Calculated properties

CuNiAc2 (space group #225), (110) facet, spin polarisation off by DFT-r2SCAN -> surface energy γ 0.68 J/m^2
AcOBr (space group #129) by DFT-r2SCAN -> enthalpy of formation -3.31 eV per atom
C in Al34Ga12In2N48 by HSE (32% exact exchange) with Kumagai-Oba charge correction -> (+/−) transition level depth 0.959 eV, effective Hubbard U of the defect 0.0409 eV
TiZrAs (space group #139), (001) facet by PET-MAD (on structures that it relaxed, not DFT) -> dissociative adsorption barrier of gas-phase NH3 (MLIP, on MLIP-relaxed structures) 0.19 eV, NH3 dissociation barrier from the adsorbed state, with energies and relaxed structures from a machine-learned interatomic potential 1.06 eV
HfO2: monoclinic HfO2 with 3 C, 1 F and 1 H added, and 3 O removed, in charge state +2, structure 95853c by our DFT code (PBEsol) -> energy relative to the starting structure -5.54 eV
CoKO2 (space group #129) by DFT-HSE06 -> theoretical band-gap energy 3.25 eV
hexagonal antiperovskite BiBa3N by r2SCAN+rVV10 -> V/N 33.5 Å^3/atom
niobium-doped WSe2 with a dopant concentration of 10^20.6 cm⁻³, grown at 1100 °C and anion share 0.7 by VASP (PBEsol with hybrid band edges) (remark: an upper limit) -> log10 of the number of compensating elementary charges per cm³ 12
CrBrCl (space group #8) by r2SCAN+rVV10 -> E_exf 12.7 meV/Å^2, exfoliation energy excluding the vdW contribution 2.1 meV/Å^2
SrMg3SnSbF (space group P4/nmm) by DFT-r2SCAN -> V/N 24.5 Å^3/atom
HgCs (space group #166) by PBEsol, harmonic -> PBEsol frequency of the lowest zone-center optical mode (imaginary given as negative) 31 1/cm, GGA-PBEsol frequency of the top Gamma-point phonon excluding the LO shift 72 1/cm, lowest cell-doubling zone-boundary phonon frequency from PBEsol (imaginary frequencies given as negative) 5 1/cm, most negative phonon frequency (PBEsol, 0 if no imaginary modes) 0 1/cm, upper edge of the PBEsol phonon spectrum 76 1/cm, average phonon wavenumber in GGA-PBEsol 43 1/cm
ThRh3 (space group Pm-3m) by r2SCAN+rVV10 -> V/N 17.1 Å^3/atom [measured: volume = 17.82 Å³/atom (diffraction)]
Na2NiO2 (space group Cmc21) by DFT-HSE06 -> theoretical direct band gap 3.98 eV
Ge2O3Cl2 (space group P321) by DFT-r2SCAN -> enthalpy of formation -1.50 eV per atom
AlBe3ScC3 (space group #160) by DFT-r2SCAN -> shear elastic modulus 168 GPa, elastic modulus 388 GPa
Ca2MgWO6 (space group P21/c) by r2SCAN+rVV10 -> enthalpy of formation -3.07 eV per atom
high-k/metal gate stack of TiN, 1.8 nm HfO2 and 0.7 nm interfacial SiO2 with 1 Sc at the cap plane, 3 atom(s) missing from the O plane and 4 missing from the contact plane by our DFT code (PBE) -> threshold voltage 0.00472 V, log10 of the gate leakage current density -2.62 A/cm², EWF 4.21 eV, work per unit area to separate the interface into two free surfaces 8.25 J/m^2
AlScO3 (space group #194) by evGW0 from r2SCAN -> evGW0 direct band gap 7.67 eV
Bi2CaRbO6 (space group #26) by DFT-r2SCAN -> magnetic moment 0.00 Bohr magnetons per atom
Y2AsO2 (space group #64) by DFT-r2SCAN -> enthalpy of formation -2.99 eV per atom
Na9Li19Si7O28 (space group P1), interstitial O by DFT-r2SCAN -> E_bind (single O interstitial) 0.09 eV, volume occupied by a single inserted O atom 11.9 Å^3
HO–Si–CH2–Si–PH2 dimers by Quantum ESPRESSO (PBE, equivalent core) -> left-atom Si 2p core level shift 0.92 eV, ΔE_B(Si 2p) of the right atom 0.56 eV
PbSrSe2 (space group #166) by r2SCAN+rVV10 -> magnetic moment 0.00 Bohr magnetons per atom
PbAcBa2 (space group #225) by r2SCAN+rVV10 -> enthalpy of formation -0.12 eV per atom
InPtY (space group #189), (11-21) facet by RPBE -> H adsorption energy (RPBE) -0.38 eV
CaCsAs (space group #194) by r2SCAN+rVV10 -> magnetic moment 0.00 Bohr magnetons per atom
FeYBa2O6 (space group #225) by r2SCAN+U -> enthalpy of formation -2.71 eV per atom
CdP2H6Br2 (space group #63) by r2SCAN+D4 -> magnetic moment 0.00 Bohr magnetons per atom
NbScO4 (space group #82) by DFT-r2SCAN -> enthalpy of formation -3.32 eV per atom
GaZrIr2 (space group #225), (111) facet by DFT-r2SCAN -> work function 4.92 eV
cubic Laves phase Ir2Gd by DFT-r2SCAN -> largest local moment 7.11 μ_B, μ_0M_s 1.52 T, absolute spin polarisation at the Fermi level 14 %, energy by which FM order is favored over the best competing order 18 meV per magnetic atom [measured: saturation moment per atom = 2.3 μB (MgCu2 type, 0 K)]
ZrTe3 (space group #11) by r2SCAN+rVV10 -> enthalpy of formation -0.83 eV per atom